DFT results

formula	symmetry	system	theory	remark	result	measured
GaBP₂	R3m, #160	-	PBEsol	-	volume 15.6 Å³ per atom	-
CsSn	Cmcm, #63	-	LDA	-	volume 44.9 Å³ per atom	CsSn (I41/acd): volume 45.51 Å³/atom (295 K, diffraction)
AlBNP	R3m, #160	-	PBEsol	-	volume 11.4 Å³ per atom	-
zinc-blende cadmium(II) selenide	-	-	PBE	-	volume 29.7 Å³ per atom	CdSe (P63mc): volume 28.05 Å³/atom (diffraction)
fluorite-type tin(IV) oxide	-	-	rev-vdW-DF2	-	density of states within about 0.2 eV of the Fermi level 0.196 states/eV per atom; mean Fermi velocity 1.638 10⁵ m/s; energy relative to the rutile structure 228.2 meV/atom	-
wurtzite ZnO	P63mc	-	PBEsol	-	volume 11.8 Å³ per atom	volume 11.90 Å³/atom (298 K, diffraction)
YScAlN3	P3m1	-	HSEsol	-	calculated smallest direct gap 2.528 eV	-
ε-tantalum(III) nitride	P-62m, #189	-	PBEsol	-	energy relative to the WC type structure -8.89 meV/atom	-
ordered ZnSe₀.₂₅Te₀.₇₅	P-4m2, #115	-	PBEsol	-	calculated band gap 1.06 eV	-
Li₂CuSn	F-43m, #216	-	PBEsol	-	volume 15.0 Å³ per atom	volume 15.49 Å³/atom (diffraction)
CuAu-ordered GaAlAs2	P-4m2	-	LDA	-	calculated band gap 0.89 eV	-
L12 Ni3Ge	Pm-3m	at 8 GPa	PBEsol	-	lattice constant a 3.486 Å; density 9.753 g/cm³; mean distance to the nearest neighbour 2.465 Å; shortest distance from Ni to its first shell of neighbours 2.465 Å; longest distance from Ni to its first shell of neighbours 2.465 Å; change in volume -3.315 %	Ni3Ge (Cu3Au type, Pm-3m) at ambient pressure: a = 3.567 Å
zinc-blende CdTe	F-43m	+1% biaxial strain in the (001) plane	PBEsol	-	density 5.788 g/cm³; mean distance to the nearest neighbour 2.818 Å; shortest distance from Te to its first shell of neighbours 2.818 Å; longest distance from Te to its first shell of neighbours 2.818 Å; strain normal to the (001) plane -1.362 %	unstrained CdTe (F-43m): density 5.86 g/cm³ (300 K)
TiNbMoAl	F-43m, #216	-	SevenNet-0 (machine-learned potential)	-	shear modulus (Hill average) 16.67 GPa; Young's modulus (Hill average) 48.27 GPa; elastic constant C11 167.5 GPa; elastic constant C12 146.7 GPa; elastic constant C44 22.86 GPa; Poisson's ratio (Hill average) 0.448	-
RhO₂ (rhodium(IV) oxide)	P4₂/mnm, #136	-3% biaxial strain in the (110) plane	PBEsol	-	volume 9.8 Å³ per atom	-
Cu₂As	P4/nmm, #129	-	PBEsol	-	bulk modulus 127 GPa	-
SrCAs2	R-3m	-	rev-vdW-DF2	-	hole mass (harmonic mean over directions) 0.200 m_e; elastic constant C11 27.21 GPa; elastic constant C12 23.09 GPa; elastic constant C13 21.92 GPa; elastic constant C33 48.03 GPa	-
face-centered cubic rhenium	-	-	PBEsol	doubtful	elastic constant C44 237.7 GPa	-
LaGa₂	P6/mmm, #191	-	r²SCAN	-	density of states within about 0.2 eV of the Fermi level 0.461 states/eV per atom; mean Fermi velocity 5.151 10⁵ m/s; Drude plasma energy (mean over directions) 3.842 eV; Drude plasma energy (in the basal plane) 4.082 eV; Drude plasma energy (along c) 3.311 eV; resistivity times mean free path, ρλ (mean over directions) 18.77 10⁻¹⁶ Ω m²	-
IrCu	Pmmn	-	PET-OMAD-S (machine-learned potential)	without LO-TO splitting	highest zone-center phonon 226 cm⁻¹	-
Hg2Ge	Fm-3m	-	PET-OMAD-S (machine-learned potential)	-	volume 23.7 Å³ per atom	-
rock-salt titanium(IV) carbide	Fm-3m, #225	-1.5% uniaxial strain along [111], other dimensions held	r²SCAN	-	resistivity from phonons at 300 K (in the basal plane) 11.50 μΩ cm; resistivity from phonons at 300 K (along c) 10.55 μΩ cm; electron-phonon coupling constant λ 0.202; electrons' mean free path at 300 K 24.07 nm	unstrained TiC (Fm-3m): resistivity 50 μΩ cm (293 K, density 4.5 g/cm3); unstrained TiC (NaCl type, Fm-3m): resistivity 52 μΩ cm (298 K)
HfPtSi	F-43m, #216	+1.5% biaxial strain in the (111) plane	SevenNet-l3i5 (machine-learned potential)	-	volume 19.1 Å³ per atom	unstrained HfPtSi (Pnma): volume 15.91 Å³/atom (diffraction)
antifluorite disodium selenide	-	-3% uniaxial strain along [001]	GW (G₀W₀@PBE)	-	calculated smallest direct gap 3.634 eV	-
Ti₂CuAl	I4/mmm, #139	-	PBEsol	-	resistivity times mean free path, ρλ (along c) 10.96 10⁻¹⁶ Ω m²	-
Na₂O (sodium monoxide)	Fm-3m, #225	-	PBEsol	-	lattice constant a 5.540 Å; density 2.421 g/cm³; mean distance to the nearest neighbour 2.399 Å; shortest distance from Na to its first shell of neighbours 2.399 Å; longest distance from Na to its first shell of neighbours 2.399 Å	a = 5.56 Å (fcc, 298 K), density 2.39 g/cm³ (298 K)
LiBC (lithium borocarbide)	P6₃/mmc, #194	+1% uniaxial strain along [1-100]	PBE	-	energy relative to the unstrained cell 1.387 meV/atom; uniaxial stress, positive in tension 6.100 GPa	-
ZrRuSi	F-43m, #216	-	LDA+SOC	-	density of states within about 0.2 eV of the Fermi level 1.463 states/eV per atom; mean Fermi velocity 2.713 10⁵ m/s	-
ScCu	Pm-3m	on the lattice of ScAu	SCAN	-	density of states within about 0.2 eV of the Fermi level 0.703 states/eV per atom; mean Fermi velocity 5.095 10⁵ m/s; Young's modulus (Hill average) 95.36 GPa; elastic constant C11 105.5 GPa; elastic constant C12 35.60 GPa; elastic constant C44 41.54 GPa	-
B₂NP	P-4m2, #115	-	rSCAN	-	electron effective mass 0.31 electron masses	-
cubic perovskite potassium trifluoromagnesate	-	-	r²SCAN	doubtful	hole mass (harmonic mean over directions) 2.555 m_e	-
fluorite cadmium difluoride	-	on the lattice of CaF2	PBEsol	-	mean distance to the nearest neighbour 2.350 Å; mean distance from the Cd site to its 8 nearest neighbours 2.350 Å	-